Computed values

r²SCAN+D3(BJ) run on Sn₃CuO₄, isolated sheet finished: DOS near EF (about ±0.4 eV) = 0.111 states/eV per atom
GGA-PBEsol run on MnFe₂Ni₂ (R3̄m, #166), point defect Ru_Fe, 1 in 14 (remark: doubtful) finished: total magnetic moment per cell = 49 Bohr magnetons
SevenNet-l3i5 (machine-learned potential) run on Zr₄Ta₃Nb₄VN₄ (I4mm, #107) finished: bulk modulus = 201 GPa
HSE12 run on Ca₂VIr₃(101̄0) surface (P6₃/mmc, #194), 14.2 Å film finished: calculated band gap = 0.0 eV
GGA-PBEsol run on BeZn₃Te₄(100) surface (I4̄2m, #121), 6.0 Å film finished: electron affinity = 4.5 eV
HSE06 hybrid DFT run on Fe₂NiAl₃ (P4/mmm, #123), point defect Pb_Al (next to 6 Al and 8 Fe), 1 in 12 (remark: doubtful) finished: total magnetic moment per cell = 3.378 Bohr magnetons
HSE06 hybrid DFT run on Ba2Mn2As2O (C2/m) finished: calculated max. energy gap near EF = 1.631 eV, calculated gap between the highest occupied and lowest unoccupied levels = 1.631 eV, largest atomic spin magnetic moment = 4.004 Bohr magnetons
HSE06 hybrid DFT run on strontium orthogermanate (I4/mmm, #139), neutral point defect Geᵢ, 35-atom cell finished: calculated max. energy gap near EF = 2.541 eV, calculated gap between the highest occupied and lowest unoccupied levels = 2.541 eV
HSE06 hybrid DFT run on YHg₃(101̄0) surface (P6₃/mmc, #194), 11.3 Å film (remark: doubtful: it includes the strain energy of another functional's geometry) finished: surface formation energy = 0.8 J/m^2
HSE06+D3(BJ) run on SnSSe (P63mc), Ga substituting for Sn, 1 in 8 (remark: doubtful: the cells may be in different spin or electronic states, so their differences needn't come from the stated change) finished: calculated max. energy gap near EF = 0.778 eV; vs lab value: SnSSe (alloy, P-3m1): band gap 1.59 eV (nanostructure, diffuse reflectance)
r2SCAN meta-GGA run on ScPd2Ga (Fm-3m), (110) surface, 11.1 Å film finished: DOS near EF (about ±0.2 eV) = 0.549 states/eV per atom
r²SCAN+rVV10+SOC run on Sr₃Cu₂Zn₂As₄ (P3̄m1, #164), neutral point defect Cu_As (3-fold site), 33-atom cell finished: DOS near EF (about ±0.4 eV) = 0.190 states/eV per atom
r2SCAN meta-GGA run on Ti₆CuZn (P4/mmm, #123), point defect Pd_Cu, 1 in 4 finished: lattice constant a = 3.983 angstrom, lattice constant c = 7.999 angstrom, average distance from the dopant site to its 12 nearest neighbors = 2.851 angstrom, volume change per atom = 0.642 %
PET-MAD-S 1.6 (machine-learned potential) run on Pt₃S₂Te₄, isolated sheet finished: formation energy = -0.4 eV per atom
GGA-PBEsol run on Pd2AgB (R3m), neutral Pd vacancy (site 2 of 2), 28-atom cell, from the pure elements finished: formation energy E_f = 2.0 eV
HSE06 hybrid DFT run on Ba2Sc2Au2TeSe5 (Pm) finished: calculated band gap = 1.2 eV